DFT results

SevenNet-0 (machine-learned potential) run on BiInO₄ (space group Cmcm) finished: mean atomic volume = 15.9 Å³ per atom
GFN1-xTB (tight binding) run on PbSi₄C₃Ge₂ (space group R3m), under 6 GPa pressure finished: mean density of states in a window of roughly ±0.2 eV centred on EF = 0.158 states/eV per atom
LDA (VWN) run on ordered WS₁.₅Se₀.₅ (space group P3̄m1), P3̄m1 configuration, 5% heteroatomic pairs (remark: doubtful: it includes the strain energy of another functional's geometry) finished: energy per atom referenced to the P3m1 atomic arrangement = 1.123 meV per atom
rev-vdW-DF2 run on TiReS4 (space group P-6m2) finished: a = 3.289 Å, unit cell dimension c = 11.33 Å, D_calc = 5.668 g/cm^3, mean nearest-neighbor separation = 2.415 Å, minimum first-shell distance around Ti = 2.426 Å, distance from Ti to its farthest first-shell neighbor = 2.426 Å
WC run on Sn₂Mn₃V₃ (space group Amm2) finished: mean density of states in a window of roughly ±0.2 eV centred on EF = 0.866 states/eV per atom, near-EF spin polarization = 25.04 %, maximum atom-resolved spin moment = 1.375 Bohr magnetons
DFT (PBEsol) run on IrLi (space group P6̄m2) finished: c-axis resistivity scaling figure of merit (ρ0λ) = 864.9 10⁻¹⁶ Ω m²
DFT-LDA run on SnTiSr₂O₆ (space group I4/m), under 2 GPa pressure finished: computed lowest direct band-gap energy E_dir = 3.123 eV
optB88-vdW run on NbTa3Si4 (space group Pmm2) (remark: doubtful: it includes the strain energy of another functional's geometry) finished: formation energy from the elements = -0.21 eV per atom
GFN1-xTB (tight binding) run on B2NP (space group P3m1) finished: average electron effective mass = 0.74 mₑ
PBE+D3(BJ) run on InTe (space group C2/m) finished: mean atomic volume = 30.2 Å³ per atom; vs experimental value: InTe (Fm-3m): volume 29.22 Å³/atom (diffraction)
DFT (r2SCAN) run on δ-WN (space group P6̄m2) finished: bulk modulus K = 401 GPa; vs experimental value: bulk modulus 342 GPa (powder, hydrostatic volume compression)
optB88-vdW run on CdMg₂SrH₈ (space group P3̄m1) finished: average electron effective mass = 0.38 mₑ
PW91 run on Cd₇S₆Se (space group R3m), (0001)-plane biaxial strain: -1.5%, cell clamped out of plane finished: average electron effective mass = 0.11 mₑ
DFT (PBEsol) run on Ru₂SnPb₃O₉ (space group P4/mmm) finished: formation energy from the elements = -1.15 eV per atom
MACE-MPA-0 (machine-learned potential) run on TaNi₆GeSi (space group P6̄) finished: formation energy from the elements = -0.28 eV per atom
DFT (PBEsol) run on Mo₃VC₂ (space group Pc), (001)-plane biaxial strain: +2%, cell clamped out of plane finished: mean nearest-neighbor separation = 2.069 Å, minimum first-shell distance around Mo = 2.087 Å, distance from Mo to its farthest first-shell neighbor = 2.150 Å